Calculated properties

We ran rev-vdW-DF2 on hexagonal SbI3 (space group P6_3, hexagonal) (-3.6% uniaxial strain along [11-20], other dimensions held) and found that its CBM effective mass is 0.42 m0.

When tetragonal cesium lead iodide (CsPbI3) (space group I4/mcm, tetragonal) is calculated with DFT (PBE), the volume per atom is 51 Å³/atom. In the lab, CsPbI3 (Pnma) shows a volume of 44.51 Å³/atom (295 K, diffraction).